Computed values

Mg2PbZnTe4 [Pm], +1.5% uniaxial strain along [100] by r2SCAN → average volume per atom 34.4 Å3/atom
In₃Al₂N₃P₂ [#8] by r2SCAN → average volume per atom 16.7 Å3/atom
ordered Si₀.₅Sn₀.₅ [#8], ε_biax = -0.5% in the (001) plane by r2SCAN → average volume per atom 29.2 Å3/atom
bcc Sn [#229], under 3 GPa pressure by vdW-DF2 → average volume per atom 31.0 Å3/atom [lab value: Sn (I41/amd) at ambient pressure: volume 27.05 Å³/atom (diffraction)]
rock-salt CdO, ε_biax = +1% in the (110) plane by r2SCAN → average volume per atom 13.2 Å3/atom [lab value: unstrained CdO (Fm-3m): volume 12.94 Å³/atom (diffraction)]
MgReF₆ [#148], under 10 GPa pressure by r2SCAN → average volume per atom 10.8 Å3/atom
Rh5InAl4 [P4/mmm] by r2SCAN → average volume per atom 13.9 Å3/atom
MnCdGe₂As₄ [#82] by PBEsol → average volume per atom 23.9 Å3/atom
Ga₃Al₅N₇P [#156] by r2SCAN → average volume per atom 11.7 Å3/atom
ordered TiFeRhAl₀.₅Ga₀.₅ [#115] by HSE06 → average volume per atom 12.9 Å3/atom
MnAl12 [Im-3] by PBEsol → average volume per atom 15.7 Å3/atom
InI [#225] by HSE06 → average volume per atom 43.5 Å3/atom [lab value: InI (Cmcm): volume 37.20 Å³/atom (diffraction)]
TiC [#194], under 6 GPa pressure by GFN1-xTB (tight binding) → average volume per atom 10.2 Å3/atom [lab value: TiC (Fm-3m) at ambient pressure: volume 10.13 Å³/atom (diffraction)]
CrAl₃ [#139] by r²SCAN+rVV10 → average volume per atom 14.6 Å3/atom
Sb₂TeO₆ [#68] by SevenNet-l3i5 (machine-learned potential) → average volume per atom 14.0 Å3/atom
Ti4ZnRh [P4/nmm] by PET-MAD-S 1.6 (machine-learned potential) → average volume per atom 15.7 Å3/atom
ZrGeO₄ [#125], ε_biax = +2% in the (001) plane by PBEsol → average volume per atom 10.5 Å3/atom [lab value: unstrained ZrGeO4 (I41/a): volume 10.41 Å³/atom (diffraction)]
CaTiF₆ [#225] by r²SCAN-L → average volume per atom 17.5 Å3/atom [lab value: CaTiF6 (R-3m): volume 16.99 Å³/atom (diffraction)]
Y₄IrNi₃ [#139] by r2SCAN → average volume per atom 19.4 Å3/atom
CaCo₂Ge₂ [#139] by HISS → average volume per atom 15.7 Å3/atom
CaPd₄O₈ [#166] by HSE06 → average volume per atom 14.1 Å3/atom
AgCu₂GaTe₄ [#38] by PBEsol → average volume per atom 26.8 Å3/atom
MgZn₅Se₂Te₄ [#156], ε_[11̄00] = +1.5%, uniaxial by HSE06 → average volume per atom 27.9 Å3/atom
ZnSe [#194] by r2SCAN → average volume per atom 19.0 Å3/atom [lab value: ZnSe (F-43m): volume 22.55 Å³/atom (diffraction)]